compound	symmetry	case	functional	remark	result	measured
NaGe5	P-421m	-2% uniaxial strain along [110]	LDA	doubtful	energy relative to the unstrained cell 3.796 meV/atom	-
MoN (molybdenum mononitride)	P63/mmc	biaxial ε∥ = +0.8%, (0001) plane	SevenNet-l3i5 (machine-learned potential)	-	volume 10 Å³/atom	unstrained MoN (P63mc): volume = 10.01 Å³/atom (diffraction)
LaLuSc2O6	P-3m1	-	GGA-PBEsol	-	volume 14 Å³/atom	-
NiI2 (nickel diiodide)	-	ultrathin sheet	GGA-PBEsol	not the ground state	lattice constant a 3.881 Å; mean distance to the nearest neighbour 2.689 Å; height between the outermost atoms 2.975 Å	-
CoCu3	I4/mmm	-	GGA-PBEsol	-	volume 11 Å³/atom	-
Nb2Si4C5	R-3m	-	rev-vdW-DF2	-	density of states within about 0.4 eV of the Fermi level 0.214 states/eV per atom	-
RhCo	P-6m2	biaxial ε∥ = +1.5%, (11-20) plane	GGA-PBE	-	volume 13 Å³/atom	-
InGaP2	P3m1	+3.6% shear strain between [1-100] and [11-20]	r²SCAN	-	calculated band gap 0.9 eV	unstrained Ga0.5In0.5P (alloy, F-43m): band gap = 1.98 eV